Calculated properties

Crystal & Symmetry & System & observed & Functional & Atomic volume [Å3/atom] \\
\hline
MnP-type palladium monogermanide & - & - & volume 15.75 Å³/atom (diffraction) & DFT (PBEsol) & 16 \\
CaIn$_{2}$O$_{4}$ (calcium indate) & Fd-3m, cubic & -3.6% isotropic strain within the (001) plane & - & r2SCAN+rVV10 & 14 \\